Simulation summary

With vdW-DF2, we obtain for PtAs2 (Pa-3) a cell parameter a of 6.294 Å. Measurements on PtAs2 (Pa-3) find a = 5.966 Å (pyrite).
Calculations on YFe₃ (R3̄m) with r2SCAN0 yield a net magnetic moment μ of 1.90 μB/atom. In experiments on YFe3 (R-3m), the saturation moment per atom is 1.25 μB.
Calculations on perovskite KCoF₃ (Pm3̄m) with r2SCAN, with PBEsol+U's ε∞ yield a low-frequency dielectric constant of 7.3. As measured, it has a static permittivity of 7.04 (capacitance at 100 kHz).
With r2SCAN, we obtain for BeSO₄ (I4̄) a heat of formation of -1.98 eV/atom. Measurements on it find a formation enthalpy of -1200.8 kJ/mol (tetragonal, 298 K).